Simulation summary

When MnNi4Si2Ge4 in I-42m is calculated with DFT (PBEsol), the heat of formation is -0.18 eV per atom. We ran AM05 on a neutral Nb-on-Rh antisite in NbRhP in Pnma (24-atom cell, from the pure elements) (remark: doubtful: it includes the strain energy of another functional's geometry) and found that its formation energy E_f is 0.74 eV. We ran WC on a film with its surfaces parallel to the (100) planes of PdNi4 (about 7 Å thick ({211} on the underlying cubic axes), with Co for the outermost Ni) and found that its net magnetization is 0.85 μ_B/atom. When Br substituting for Se (site 1 of 2) in Zn3Se2Te in P3m1 (1 in 8) is calculated with hybrid DFT (HSE06) (remark: doubtful: it includes the strain energy of another functional's geometry), the energy of substitution is 1.67 eV. We ran DFT-LDA on an In dopant on a Tl site (In_{Tl}) in Tl2ZrF6 in P-3m1, trigonal (1 in 6) and found that its theoretical width of the largest electronic gap close to E_F is 3.702 eV and its theoretical E_LUMO − E_HOMO is 3.702 eV. When a Te dopant on a Cl site (Te_{Cl}) (2-fold site) in H4CdCN2OCl2 in P-1, triclinic (1 in 8) is calculated with rVV10, the total spin magnetic moment of the cell is 1 μB and the maximum local spin moment is 0.339 μB. When Ti8C2N3 in C2/m, monoclinic is calculated with DFT (r2SCAN), the density of electronic states g(E) within roughly 0.4 eV on either side of the Fermi level is 0.504 states/eV per atom. We ran DFT (PBEsol) on a neutral Se vacancy (site 4 of 5) in Sn2BiSbSe5 in Cm (36-atom cell, from the pure elements) and found that its formation energy E_f is 1.70 eV. When a (010) slab of BaSrGe2 in Pmc2_1, orthorhombic (18.8 Å film) is calculated with DFT (r2SCAN), the electron work function is 2.53 eV. We ran SevenNet-l3i5 (machine-learned potential) on Nb6Mo2CoNi3Cu4 in Fmm2, orthorhombic (remark: doubtful: it relaxed to a cell whose proportions differ from the given one's by over 8%) and found that its atomic volume is 14.5 Å3/atom. We ran r²SCAN+D3(BJ) on hexagonal Sb2Te in P-3m1, trigonal (remark: doubtful) and found that its density of electronic states g(E) within roughly 0.4 eV on either side of the Fermi level is 0.151 states/eV per atom. We ran DFT (r2SCAN) on InGaS3 in Cmc2_1, orthorhombic (remark: doubtful: it includes the strain energy of another functional's geometry) and found that its heat of formation is -0.80 eV per atom. We ran N12 on Ca2Mn3NiAs4 in P-4m2 and found that its spin polarization near E_F is -39.93 % and its maximum local spin moment is 3.285 μB. We ran r²SCAN-L on a Hf dopant on a Ti site (Hf_{Ti}) (site 1 of 5) in TiAl in P3m1, trigonal (1 in 20) (remark: doubtful: it includes the strain energy of another functional's geometry) and found that its energy of substitution is 0.25 eV. We ran DFT (r2SCAN) on LaPdNi4 in Cmmm, orthorhombic and found that its cell parameter a is 4.874 angstrom, its unit-cell parameter b is 9.157 angstrom and its cell length c is 4.002 angstrom. When the (100) surface of KScRu2O6 in Imm2 (11.3 Å film) is calculated with hybrid DFT (HSE06) (remark: doubtful), the theoretical VBM–CBM gap is 0.73 eV. When a (110) slab of sphalerite ZnTe (17.1 Å film) is calculated with optB86b-vdW, the ionisation energy is 5.26 eV. In experiments on it, the ionisation energy is 5.75 eV ((110) face). When a Pd dopant on a Ni site (Pd_{Ni}) in Ti2NiAu in P4mm, tetragonal (1 in 8) is calculated with DFT (r2SCAN), the cell parameter a is 3.181 angstrom, the cell length c is 6.027 angstrom, the mean dopant-site bond length (CN = 14) is 2.885 angstrom and the relative change in volume per atom is 1.025 %. We ran DFT (PBEsol) on a neutral N interstitial defect (N_{i}) in Sr2AuIn7 in P4mm, tetragonal (30-atom cell, from the pure elements) and found that its formation energy E_f is 0.64 eV. We ran DFT (r2SCAN) on Rb2SSe2 in Cmc2_1, orthorhombic and found that its atomic volume is 34.0 Å3/atom. We ran DFT (r2SCAN) on ScTaO4 in P21 and found that its cell parameter a is 5.021 angstrom, its unit-cell parameter b is 5.070 angstrom, its cell length c is 5.232 angstrom, its theoretical density is 7.329 g/cm^3, its mean nearest-neighbour distance is 2.016 angstrom and its conventional-cell β is 99.49 deg. We ran hybrid DFT (HSE06) on the (100) surface of BaPt2GeBi in P21/m (9.5 Å film) (remark: doubtful: it includes the strain energy of another functional's geometry) and found that its surface formation energy is 0.63 J m⁻². We ran r²SCAN+rVV10 on Ta2W2Se7Te in Pm, monoclinic and found that its cell parameter a is 5.907 angstrom, its unit-cell parameter b is 3.408 angstrom and its cell length c is 13.14 angstrom. We ran DFT (r2SCAN) on a (100) slab of Fe2Pt4Ni3 in C2/m, monoclinic (7.8 Å film) and found that its density of electronic states g(E) within roughly 0.2 eV on either side of the Fermi level is 0.613 states/eV per atom, its spin polarization near E_F is -43.57 % and its maximum local spin moment is 3.485 μB.